LuCd4O(BO3)3 (Cm): calculated and measured properties

Volume. Experiment gives 11.77 Å³/atom (293 K, diffraction). Calculations give 11.69 Å³/atom with MS2, 11.81 Å³/atom with HSE06 hybrid DFT, 11.74 Å³/atom with r2SCAN meta-GGA, 11.96 Å³/atom with revPBE+D3, 11.8 Å³/atom with vdW-DF3-opt2, 12.59 Å³/atom with BLYP, 11.95 Å³/atom with optB88-vdW, 12.63 Å³/atom with RPBE, 11.8 Å³/atom with PBE0, 12.17 Å³/atom with DFT (PBE), 11.22 Å³/atom with DFT-LDA, 12.32 Å³/atom with BEEF-vdW, 11.64 Å³/atom with DFT (PBEsol) and 12.17 Å³/atom with rVV10.